{"compound": "Sn2SeTe", "space_group": "Pmn2_1", "method": "rev-vdW-DF2", "computed smallest valence-to-conduction band gap at the same k-point [eV]": 0.589}
{"compound": "Mg2As2O7", "space_group": "C2/m", "system": "on the lattice of Mg2Ta2O7", "method": "HSE06 hybrid DFT", "computed smallest valence-to-conduction band gap at the same k-point [eV]": 4.303, "50th-percentile optical transition energy [eV]": 11.44}
{"compound": "TlPbI3", "space_group": "Cmcm", "method": "WC", "computed smallest valence-to-conduction band gap at the same k-point [eV]": 1.993, "experiment": "band gap = 2.17 eV (single crystal, UV-vis-IR absorption spectroscopy)"}
{"compound": "Bi2Y2Te3S3", "space_group": "Pm", "method": "vdW-DF3-opt1", "computed smallest valence-to-conduction band gap at the same k-point [eV]": 0.694}